A15 Mo3Pt (Pm-3n) | GGA-PBEsol | cell volume per atom 15 Å³ per atom [expt.: volume = 15.50 Å³/atom (diffraction)]
CuAg2VTe4 (P-42m) | AM05 (remark: doubtful: the cell and its end members may not have kept one structure) | energy relative to the composition-weighted average of Cu3VTe4 and Ag3VTe4 in their P-43m forms -5.017 meV atom⁻¹
K2InGaH4 (Amm2) | HSE06 (remark: doubtful: two programs disagree under PBEsol) | cell volume per atom 20 Å³ per atom
Sr2Ca2Sb2S (I4/mmm) | rev-vdW-DF2 | cell volume per atom 33 Å³ per atom
NiGaSn (F-43m) | GGA-PBEsol | Debye characteristic temperature from elastic data 300.0 K
K2PdS2 (Cmc21) | GGA-PBEsol | bulk elastic modulus 36 GPa
Na3LiBr4 (Pm-3m) | GGA-PBEsol | density ρ 3.324 g/cm3 | average nearest-neighbor distance ⟨dNN⟩ 2.912 Å | a 5.825 Å | average nearest-neighbor distance around Na (CN = 6) 2.912 Å | average nearest-neighbor distance around Li (CN = 6) 2.912 Å
WTaAl2 (Cmmm) | r²SCAN (remark: without LO-TO splitting) | highest optical phonon frequency at Γ 360 cm⁻¹
Mo3Ge4Si2 (C222), on the lattice of Ta3Ge4Si2 | SCAN (remark: doubtful: the gap is so narrow that the bands may be crossed or inverted) | calculated band gap 0.1 eV
2H-WS2 (P6_3/mmc), -2% biaxial strain in the (0001) plane | rev-vdW-DF2 (remark: without LO-TO splitting) | highest optical phonon frequency at Γ 439 cm⁻¹ [expt.: unstrained WS2 (P63/mmc): highest zone-centre phonon = 438.3 cm⁻¹ (powder, 300 K, infrared reflectance)]
In2Al3As3P2 (R3m) | RS-DDH | calculated minimum direct band gap 2.058 eV
KAgTe (P63/mmc) | HSE06 | calculated band gap 1.3 eV
ordered Sn0.5Ge0.125Si0.375 (Pmm2) | GGA-PBEsol (remark: without LO-TO splitting) | highest optical phonon frequency at Γ 387 cm⁻¹
Al3PAsSb (P3m1) | optPBE-vdW | electron band mass 0.14 m_0
MgNi2Ga (P4/mmm) | WC | enthalpy of formation -0.3 eV per atom
DyRuAsO (P4/nmm), on the lattice of LaRuAsO | r²SCAN | mean density of states in a window of roughly ±0.2 eV centred on EF 1.491 states/eV per atom | DOS spin polarization near EF -75.68 % | maximum site-projected spin moment 4.651 μ_B [expt.: unstrained DyRuAsO (Pmmn): ordered moment = 7.6 μB (polycrystal, for Dy, 1.5 K, neutron powder diffraction)]
MgV2F6 (C2/m) | r2SCAN+D3(BJ) (remark: not the ground state; without LO-TO splitting) | highest optical phonon frequency at Γ 488 cm⁻¹
Al5NP4 (I-4) | PET-OMAD-S (machine-learned potential) (remark: without LO-TO splitting) | highest optical phonon frequency at Γ 578 cm⁻¹
CsClF6 (R-3), +1.6% biaxial strain in the (0001) plane | DD-RSH-CAM+SOC | calculated minimum direct band gap 7.106 eV
MgZnHfO4 (Imma) | GGA-PBEsol | lowest optical phonon frequency at Γ (imaginary shown as negative) 66.31 cm⁻¹ | ⟨ε∞⟩ 4.104 | isotropically averaged refractive index n(λ → ∞) 2.026
Ti3Zn (Pm-3n) | MS-PBEl | mean density of states in a window of roughly ±0.2 eV centred on EF 0.989 states/eV per atom
InSb, -2% uniaxial strain along [110] | r²SCAN | lowest optical phonon frequency at Γ (imaginary shown as negative) 174.5 cm⁻¹ | lattice thermal conductivity at 300 K, averaged over x, y and z 16.22 W m-1 K-1 | average lattice thermal conductivity of the isotopically pure crystal at 300 K 16.33 W m-1 K-1 [expt.: InSb (F-43m): thermal conductivity = 18 W/(m K) (1e+17 carriers per cm³, 273 K, n-type)]
NiSi (P4/nmm) | PET-OMat-S (machine-learned potential) | cell volume per atom 12 Å³ per atom [expt.: NiSi (Pnma): volume = 12.10 Å³/atom (diffraction)]
LaPtSi (I4_1md) | MS1 | mean density of states in a window of roughly ±0.2 eV centred on EF 0.647 states/eV per atom
Cu2Al2STe3 (C2) | GGA-PBEsol | cell volume per atom 24 Å³ per atom
La4Ni3PtBi4 (P-43m) | GGA-PBEsol | cell volume per atom 25 Å³ per atom
SeO2 (Ama2) | DD-PBE0 | calculated band gap 5.9 eV
MgHg2S3 (Cc) | r²SCAN (remark: without LO-TO splitting) | highest optical phonon frequency at Γ 348 cm⁻¹
Na2SiN2 (C2/m) | LDA | cell volume per atom 15 Å³ per atom
rock-salt SnAs (Fm-3m), at 2 GPa | GGA-PBEsol | cell volume per atom 23 Å³ per atom
Cd5ZnSSe5 (R3), -1% biaxial strain in the (0001) plane | HSE06 | calculated band gap 1.7 eV
In4Pb (C2/m) | HSE06 | cell volume per atom 28 Å³ per atom